First-principles data

Q: What does HSE06 give for Ba1 F10 Te2 (C2/c, No. 15)?
A: The calculated direct gap Eg^dir is 6.70 eV and the calculated electronic band gap Eg with SOC included is 6.46 eV.

Task: estimate the HSE06 result for HfZr3O8 (P1).
Answer: calculated direct gap Eg^dir 5.74 eV

Q: What does HSE06 give for double perovskite Sr2ErMoO6 (remark: 4f levels left out)?
A: The calculated direct gap Eg^dir is 1.33 eV.

Task: estimate the HSE06 result for Cu1 Ge1 La3 Se7 (P63, No. 173).
Answer: calculated direct gap Eg^dir 2.22 eV and calculated electronic band gap Eg with SOC included 2.02 eV
In experiments on Cu1 Ge1 La3 Se7 (P63), the band gap is 2.0 eV (hexagonal, approximate value).

Q: What does HSE06 give for Hf1 O4 W1 (Cmmm, No. 65)?
A: The calculated direct gap Eg^dir is 0.71 eV.

Q: What does HSE06 give for colquiriite-type LiSAF?
A: The calculated direct gap Eg^dir is 9.79 eV and the calculated electronic band gap Eg with SOC included is 9.75 eV.
In the lab, it shows an optical gap of 10.4 eV (optical absorption edge).

Task: estimate the HSE06 result for AgCuIn2S4 (I-4).
Answer: calculated direct gap Eg^dir 1.28 eV and calculated electronic band gap Eg with SOC included 1.27 eV

Q: What does HSE06 give for As1 Ge2 Hg2 P3 (C2, No. 5)?
A: The calculated direct gap Eg^dir is 0.48 eV and the calculated electronic band gap Eg with SOC included is 0.46 eV.

Task: estimate the HSE06 result for HgCd2Se2S (P3m1).
Answer: calculated direct gap Eg^dir 0.79 eV, crystallographic density Dx 6.09 g/cm^3 and decomposition energy ΔEd (compound minus competing phases) 11 meV atom⁻¹

Q: What does LDA give for monoclinic hafnium oxide (P21/c, No. 14)?
A: The calculated direct gap Eg^dir is 4.02 eV.
In the lab, HfO2 (P21/c) shows a smallest direct gap of 5.61 eV (monoclinic, powder, 300 K, diffuse reflectance).

Q: What does HSE06 give for Mg2ZnO3 (Cmc21)?
A: The calculated direct gap Eg^dir is 4.29 eV and the crystallographic density Dx is 3.78 g/cm^3.

Q: What does HSE06 give for double perovskite Ba2ScTaO6?
A: The calculated direct gap Eg^dir is 4.68 eV and the calculated electronic band gap Eg with SOC included is 4.61 eV.
Experiment gives Ba2ScTaO6 (Fm-3m) a band gap of 4.66 eV (powder, diffuse reflectance).